Simulation summary

formula, symmetry, system, functional, remark, result, experiment
AuSiNS, C2/c, -, r2SCAN+rVV10, -, atomic volume 16.8 A^3/atom, -
Mg₃IrO₅, C2/m, NM calculation, r²SCAN, -, mass density 6.18 g/cm3; crystal binding energy relative to isolated atoms 5.13 eV atom⁻¹, -
Zr₄TaNbN₆, P6̄m2, -, r²SCAN, -, atomic volume 11.5 A^3/atom, -
ErNi₂ScO₅, P1̄, -, r2SCAN+U, -, atomic volume 10.6 A^3/atom, -
Be7BO7N, P3m1, -, r²SCAN, -, total magnetic moment per atom 0.00 μ_B/atom, -
NaFe₄N₄, P3̄m1, -, r²SCAN, -, atomic volume 11.4 A^3/atom, -
Ti₆C (21̄1̄3) surface, R3̄, -, r²SCAN, -, γ_surf 2.12 J/m2, -
CuFeO₂, P4₂/mmc, -, r2SCAN+U, -, total magnetic moment per atom 0.00 μ_B/atom, "CuFeO2 (delafossite, rhombohedral, R-3m): saturation moment per atom = 1.25 μB (powder, in a saturating field, 8 K, pulsed-field magnetization)"
NiRhAs, P4/nmm, -, the relaxation of a second structure type (r2SCAN), -, change in DFT band gap on going to the half-Heusler structure 0.00 eV; volume change on transformation to the half-Heusler structure 10.1 %, -
AgSbTe, P1̄, -, r2SCAN+rVV10, -, atomic volume 30.1 A^3/atom, -
LiAgFe2S4, Pc, -, HSE, -, calculated band gap 2.09 eV, -
YMn₃AlGe, P6̄m2, -, r²SCAN, -, heat of formation -0.32 eV atom⁻¹, -
NaCdAs, Pnma, -, r2SCAN+rVV10, -, total magnetic moment per atom 0.00 μ_B/atom, -
Al₂S₃, R3̄c, -, GGA-PBEsol, -, G 56 GPa; Young's modulus of elasticity 143 GPa, -
NaCrSe₂, R3̄m, -, r²SCAN, -, atomic volume 20.8 A^3/atom, "volume = 20.34 Å³/atom (4 K, diffraction)"
SrNdCrRuO6, P21, -, r²SCAN, 4f moments left out, "max. atomic moment 2.25 μ_B; magnetization 0.00 T; lowest energy among non-FM spin configurations, referenced to FM -57.8 meV per magnetic atom", -
Li₇SbSe₂, I4/mmm, -, r²SCAN, -, heat of formation -1.13 eV atom⁻¹, -
SrV₂O₅, P2₁2₁2₁, -, a test of r2SCAN+U's magnetic order (no splitting calculated), not an altermagnet, average altermagnetic spin splitting (HSE06) 0.000 eV, -
Hg6SiPo4S4, F-43m, -, r2SCAN+rVV10, -, compression modulus 25 GPa, -
Ca₂Mg₃CdNiS₇, P1, -, r²SCAN, -, atomic volume 19.1 A^3/atom, -
GeSe₃S, P1, -, r2SCAN+rVV10, -, atomic volume 26.4 A^3/atom, -
MgZr₈Pb₃C₆, P6₃/mcm, -, r²SCAN, -, mass density 7.95 g/cm3; decomposition energy (negative if stable) 114 meV atom⁻¹; crystal binding energy relative to isolated atoms 6.35 eV atom⁻¹; total density of states (TDOS) at E_F 0.27 per eV per atom, -
ilmenite NaSbO3, R-3, -, HSE, -, calculated minimum direct energy gap 4.86 eV, band gap = 3.6 eV (ilmenite)
Cs2RbFeBr5F, Cm, -, r2SCAN+U, -, G 7 GPa; Young's modulus of elasticity 18 GPa, -
Sr3InRuO6, R-3c, "double counting: following, bands: pbesol, kelvin: 600", PBEsol+DMFT at 600 K, -, magnetic-ion contribution to the states at the poorer edge of the DMFT gap (0 if there is no gap or a wide band sets it) 78 %, -
AlB₈, P1̄, -, r²SCAN, -, heat of formation -0.03 eV atom⁻¹, -
Sc₂BC₂F, Pnma, -, r²SCAN, -, atomic volume 12.2 A^3/atom, -
V₂HF₃, Amm2, -, r²SCAN, -, total magnetic moment per atom 0.00 μ_B/atom, -
RuWO₅, P2₁, -, r2SCAN+rVV10, -, mass density 7.75 g/cm3; decomposition energy (negative if stable) 55 meV atom⁻¹; crystal binding energy relative to isolated atoms 6.00 eV atom⁻¹; total density of states (TDOS) at E_F 0.19 per eV per atom, -
Sr3Al4P2, P-4m2, no spin, r²SCAN, -, heat of formation -0.70 eV atom⁻¹, -
Fe₇Co₃Al₁₀ (302̄) surface, P2/m, -, r²SCAN, -, work function φ 4.73 eV, -
Bi2NiO5, P21/c, -, r2SCAN+U+rVV10, -, heat of formation -1.17 eV atom⁻¹, -